r2SCAN predicts that SrVH2O (space group I4/mcm) has a calculated density of 4.59 g/cm3, an energy relative to competing phases of -3 meV/atom and an energy of cohesion of 4.20 eV per atom.
r2SCAN+U+rVV10 predicts that KNaMn2O4 (space group Pmmn) has a calculated density of 4.16 g/cm3 and an energy relative to competing phases of 10 meV/atom.
PBE predicts that Cr3HC2O2 (space group P-6m2) has a net magnetic moment μ of 0.0 μB per atom.
PBE predicts that KPbLuF6 (space group P31c) has a calculated density of 6.82 g/cm3, an energy relative to competing phases of 49 meV/atom and an energy of cohesion of 4.83 eV per atom.
r2SCAN predicts that ordered Ga0.8Al0.2As (space group I-4) has a net magnetic moment μ of 0.0 μB per atom.
AFQMC on cohesion (with the RPA's size correction) gives TeSeO6 (space group R-3) an AFQMC cohesive energy of 3.22 eV per atom and a ratio of the correlation contribution to the total cohesive energy of 81 %.
r2SCAN gives Ca2PF (space group Pmmn) a net magnetic moment μ of 0.0 μB per atom.
r2SCAN+rVV10 predicts that Mn5AlTe8 (space group P3m1) has a mean atomic volume of 26 A^3/atom.
r2SCAN+rVV10 gives Mn3(NH3)Se3 (space group P2_1/m) a maximum local magnetic moment of 4.08 μ_B, a μ_0M_s of 0.00 T and an energy gain of the FM state over the most stable alternative spin configuration of -314 meV per magnetic atom.
r2SCAN predicts that beta-CsCl has a shear modulus μ of 6 GPa and an elastic modulus of 16 GPa. In experiments on CsCl (CsCl type, Pm-3m), the shear modulus is 9.91 GPa (293 K, Hill average from single-crystal constants, ultrasonic pulse). In experiments on CsCl (cubic, Pm-3m), the Young's modulus is 25 GPa (293 K, polycrystal average from single-crystal data).
HSE06 predicts that double perovskite Ba2LuSbO6 has a net magnetic moment μ of 0.0 μB per atom.
PBE gives V2O5 (space group I2_13) a formation energy from the elements of -2.3 eV per atom. When V2O5 (Pmmn) is measured, the formation enthalpy is -1551 kJ/mol, or -2.296 eV/atom (powder, 298 K, standard enthalpy quoted from the CRC Handbook).